Calculated properties

CaBeSiO4 (P1) | a calculation of Eu²⁺'s light (r²SCAN+U ΔSCF and a learned potential's force constants) | Eu²⁺ emission bandwidth at 300 K: 320 meV